{"formula": "RbClO3", "sg": "R3m", "xc": "r2SCANh", "remark": "without LO-TO splitting", "ω_max(Γ) [cm-1]": 977}
{"formula": "Cs2AgBiBr6 double perovskite", "xc": "HSEsol", "remark": "without LO-TO splitting", "ω_max(Γ) [cm-1]": 181, "experiment": "highest zone-centre phonon = 177 cm⁻¹ (by Raman spectroscopy, on a single crystal)"}
{"formula": "Cr2O3", "sg": "R-3c", "xc": "PBEsol", "remark": "without LO-TO splitting", "ω_max(Γ) [cm-1]": 644}
{"formula": "gamma-CuBr", "sg": "F-43m", "xc": "MS2", "remark": "without LO-TO splitting", "ω_max(Γ) [cm-1]": 131, "experiment": "highest zone-centre phonon = 138 cm⁻¹ (single crystal, 80 K, Raman)"}